compound, space group, case, theory, remark, result, expt.
Be₃NBi, Pmmm, -, PET-OMat-S (machine-learned potential), -, lowest zone-center optical phonon frequency (negative if imaginary) 94.80 cm-1, -
Nb₅HfCN₅, P3m1, under 8 GPa, DFT-r2SCAN, -, ΔV/V -2.748 %, -
ordered Ge₀.₂₅Si₀.₇₅, P-6m2, +1.5% biaxial (11-20) strain at constant perpendicular cell length, DFT-PBEsol, without LO-TO splitting, highest Γ-point phonon frequency 479 cm-1, "Ge0.25Si0.75 (diamond-type random alloy, Fd-3m): highest zone-centre phonon = 502 cm⁻¹ (film, 300 K, Raman scattering)"
Cu₃Ba₂ScO₇, Pmmm, under 4 GPa, DFT-PBEsol, -, longest Cu–neighbour distance in the first coordination sphere 1.921 Å; ΔV/V -2.898 %, -
TaW2, I4/mmm, -, SCAN, -, N(E) within ~0.2 eV of EF 0.359 states/eV per atom; average band velocity magnitude at EF 8.213 10⁵ m/s, -
NbAs (niobium arsenide), I4₁md, biaxially strained by -1% in the (110) plane, SCAN, -, V/N 17.2 Å3/atom, unstrained NbAs (I41md): volume = 17.39 Å³/atom (diffraction)
ordered W₀.₅Mo₀.₅S₂, -, two-dimensional crystal, DFT-PBEsol, -, cell length a 3.144 Å; lattice parameter b 5.445 Å; average nearest-neighbor distance ⟨dNN⟩ 2.394 Å; out-of-plane distance between the outermost atoms 3.127 Å; shortest W–neighbor distance in the first coordination shell 2.392 Å; longest W–neighbour distance in the first coordination sphere 2.398 Å, -
CuZrSi₂, P4/nmm, -3% biaxial (001) strain at constant perpendicular cell length, DFT-PBEsol, -, calculated bandgap 0.00 eV, -